First-principles data

[DFT (r2SCAN)] ZrW2HfC4 (C2/m): density of states N(E) averaged over approximately EF ± 0.2 eV = 0.272 states/eV per atom
[DFT (r2SCAN)] Ba2BiSbO6 (Cm): V/N = 15.9 Å³/atom; vs expt.: Ba2BiSbO6 (R-3): volume 15.66 Å³/atom (diffraction)
[PET-OMAD-S (machine-learned potential)] Sn2Cd3Se2Te3 (C2/m): bulk modulus B = 51 GPa
[PET-OMat-S (machine-learned potential)] Pd7Si (Fm-3m): shear modulus (VRH average) = 39.95 GPa, VRH-averaged elastic modulus E = 111.4 GPa, elastic tensor component C11 = 199.8 GPa, elastic tensor component C12 = 162.9 GPa, elastic tensor component C44 = 66.57 GPa, Poisson's ratio (Hill) = 0.394